Formula  Space group  Case  Method  Remark  Result  experiment
ScTiP2  #141  at the lattice parameters of ScHfP2  DFT-PBEsol  -  ab-plane electron-phonon resistivity at 300 K 45.11 micro-ohm cm; phonon resistivity ρ_ph parallel to c at T = 300 K 62.47 micro-ohm cm; electron-phonon mass enhancement parameter λ 0.493; average distance an electron travels between collisions at 300 K 3.386 nm  -
In  I4/mmm  +1.6% uniaxial strain along [110]  r²SCAN+SOC  -  density of states N(E) averaged over approximately E_F ± 0.2 eV 0.400 states/eV per atom; average Fermi velocity 16.38 10⁵ m/s; unscreened plasma energy averaged over polarisation directions 10.44 eV; ρ × λ (directional average) 7.696 10⁻¹⁶ Ω m²  unstrained In (I4/mmm): plasma energy 10.9 eV (unrestricted Drude plus two-Lorentz fit)
TiPt4Al  #65  under biaxial strain of +1% in the (001) plane  EAM (force field)  doubtful: it relaxed to a cell whose proportions differ from the given one's by over 8%; without LO-TO splitting  top zone-centre optical mode 301 cm⁻¹  -
B3As2Sb  Imm2  -  DFT (r2SCAN)  -  maximum distance from B to its first-shell neighbors 2.273 Å  -
δ-AuSn  -  -  DFT-PBEsol  without LO-TO splitting  top zone-centre optical mode 162 cm⁻¹  -
Rb3LaF6  #12  -  WC  doubtful: it includes the strain energy of another functional's geometry  formation energy from the elements -3.25 eV atom⁻¹  -
CaInSn4  #12  -  DFT (LDA)  doubtful: it relaxed to a cell whose proportions differ from the given one's by over 8%  density of states N(E) averaged over approximately E_F ± 0.4 eV 0.439 states/eV per atom  -
Pb2CuAuO4  #123  at the lattice parameters of Ba2CuAuO4  MACE-MPA-0 (machine-learned potential)  -  lowest zone-center optical phonon frequency (negative if imaginary) -149.2 cm⁻¹  -